Crystal & Space group & Functional & Remark & Result & measured \\
\hline
alpha-PdSn2 & - & BEEF-vdW & - & volume 23.2 Å3/atom & volume = 21.37 Å³/atom (diffraction) \\
calcite CaCO3 & R-3c & HSEsol & - & elastic stiffness constant C33 90.7 GPa; elastic stiffness constant C44 37.1 GPa; elastic stiffness constant C66 48.8 GPa & C33 = 84 GPa (calcite), C44 = 34.2 GPa (calcite, single crystal, 298 K), C66 = 46 GPa (Brillouin scattering) \\
copper iron selenide & P-42m & BLYP & - & spin moment per Fe atom 2.90 Bohr magnetons & - \\
cerium hexaboride & Pm-3m & PBE+D3 & - & E_form -0.52 eV/atom & formation enthalpy = -351.6 kJ/mol, or -0.5206 eV/atom (298 K) \\
ferric selenite & P63/m & vdW-DF-cx & - & spin moment per Fe atom 3.63 Bohr magnetons & - \\
matlockite-type bismuth oxyiodide & - & r²SCAN & without LO-TO splitting & ω_max(Γ) 450 cm^-1 & - \\
Bi2CdS4 & C2/m & HSE & - & calculated minimum direct energy gap 2.35 eV & - \\
Pd3P2S8 & P-3m1 & rVV10 & - & volume 23.5 Å3/atom & volume = 22.54 Å³/atom (diffraction) \\
tetragonal sodium thiophosphate & - & RPBE & - & E_form -0.85 eV/atom & - \\
CuSiO3·H2O dioptase & - & revPBE & - & shear modulus of a randomly oriented polycrystal 37.1 GPa; aggregate Young's modulus 96.6 GPa; Poisson coefficient ν in the isotropic approximation 0.303; elastic stiffness constant C11 131 GPa; elastic stiffness constant C12 59.0 GPa; elastic stiffness constant C13 52.4 GPa & - \\
BaLa2ZnO5 & I4/mcm & HSEsol & - & static εr 28.8 & static permittivity = 20.3 (ceramic, microwave frequency) \\
cesium carbonate & P21/c & optB88-vdW & - & volume 20.7 Å3/atom & volume = 21.21 Å³/atom (diffraction) \\